Simulation summary

Task: estimate the r²SCAN+D3(BJ) result for SbSeCl [C2/m, no. 12].
Answer: calculated smallest direct gap 1.691 eV

Task: estimate the HSE06 hybrid DFT result for B4P3As [P3m1].
Answer: calculated smallest direct gap 3.399 eV

Q: What does r²SCAN+D3(BJ) give for the hafnium zirconium tin sulfide Hf₂Zr₂SnS₁₀ [C2/m, no. 12]?
A: The calculated smallest direct gap is 1.487 eV.

Q: What does GW (G0W0 from r²SCAN) give for PbBrI [Pnma, no. 62]?
A: The calculated smallest direct gap is 3.664 eV.

Task: estimate the HSE06 hybrid DFT result for a (110)-oriented surface of potassium mercury telluride K₂HgTe₂ [C2/m, no. 12] (14.6 Å film).
Answer: calculated smallest direct gap 2.464 eV

Task: estimate the HSE12 result for a (001)-oriented surface of tetragonal YNbO₄ [I4₁/a, no. 88] (13.6 Å film).
Answer: calculated smallest direct gap 6.023 eV
Experiment gives bulk YNbO4 (monoclinic fergusonite, C2/c) a band gap of 4.55 eV (powder, UV-vis diffuse reflectance).

Q: What does HSEsol give for the (11-20) surface of CaMg2AsSb [P3m1] (9.0 Å film)?
A: The calculated smallest direct gap is 1.694 eV.

Task: estimate the HSE06 hybrid DFT result for a (101)-oriented surface of tetragonal scheelite BiVO₄ (4.7 Å film).
Answer: calculated smallest direct gap 4.604 eV

Q: What does HSE06 hybrid DFT give for a (100)-oriented surface of magnesium zinc oxide MgZnO₂ [Pmma, no. 51] (6.4 Å film)?
A: The calculated smallest direct gap is 3.897 eV.
When MgZnO2 (alloy, P63mc) is measured, the band gap is 4.5 eV (film).

Task: estimate the WC result for the yttrium telluride Y₂Te₃ [Fddd, no. 70].
Answer: calculated smallest direct gap 0.577 eV

Q: What does r2SCAN meta-GGA give for a (001)-oriented surface of cesium mercury gallium selenide CsHg₂GaSe₄ [I222, no. 23] (4.6 Å film)?
A: The calculated smallest direct gap is 2.604 eV.

Task: estimate the HSE06 hybrid DFT result for a (100)-oriented surface of Pb₃S₂Se [Immm, no. 71] (4.2 Å film).
Answer: calculated smallest direct gap 2.462 eV

Q: What does HSEsol give for a sheet of magnesium telluride MgTe [R-3m, no. 166] (3 layers)?
A: The calculated smallest direct gap is 3.279 eV.
As measured, bulk MgTe (F-43m) has a band gap of 3.67 eV (2 K).

Q: What does HSE06 hybrid DFT give for a (010)-oriented surface of cesium potassium carbide CsKC₂ [Pnma, no. 62] (5.9 Å film)?
A: The calculated smallest direct gap is 3.078 eV.

Task: estimate the HSE06 hybrid DFT result for a (110)-oriented surface of cesium titanium fluoride Cs₂TiF₆ [Fm-3m, no. 225] (9.5 Å film).
Answer: calculated smallest direct gap 7.097 eV

Task: estimate the r2SCAN meta-GGA result for PbSn2Te3 [Immm].
Answer: calculated smallest direct gap 0.371 eV

Task: estimate the HSE06 hybrid DFT result for a (100) film of K₂CdGeSe₄ (about 8 Å thick (on the ordered crystal's own axes)).
Answer: calculated smallest direct gap 2.543 eV

Q: What does HSE06 hybrid DFT give for the (010) surface of Sr3As2 [Immm] (11.9 Å film)?
A: The calculated smallest direct gap is 0.789 eV.

Q: What does HISS give for a (010)-oriented surface of Mg₂GeO₄ [Pbam, no. 55] (18.0 Å film)?
A: The calculated smallest direct gap is 6.198 eV.
As measured, Mg2GeO4 (spinel, Fd-3m) has an optical gap of 5.1 eV (film, spectroscopic ellipsometry).

Task: estimate the r²SCAN+rVV10 result for a (001)-oriented surface of strontium chromium oxide SrCrO₄ [I4₁/a, no. 88] (12.3 Å film).
Answer: calculated smallest direct gap 2.688 eV

Q: What does HSE06 hybrid DFT give for the indium gallium nitride InGaN₂ [Pmc2₁, no. 26]?
A: The calculated smallest direct gap is 1.607 eV.
Experiment gives In0.5Ga0.5N (alloy, wurtzite, P63mc) a band gap of 1.75 eV (film, 295 K, optical absorption).

Task: estimate the HISS result for a (11-20)-oriented surface of cesium strontium bismuth bromide CsSrBiBr₆ [P312, no. 149] (7.6 Å film).
Answer: calculated smallest direct gap 4.693 eV

Q: What does mTASK give for a (001)-oriented surface of potassium palladium telluride K₂Pd₃Te₄ [Fmmm, no. 69] (13.5 Å film)?
A: The calculated smallest direct gap is 1.265 eV.

Task: estimate the HISS result for the (101) surface of Tl2PtCl4Br2 [I4/mmm] (5.7 Å film).
Answer: calculated smallest direct gap 3.488 eV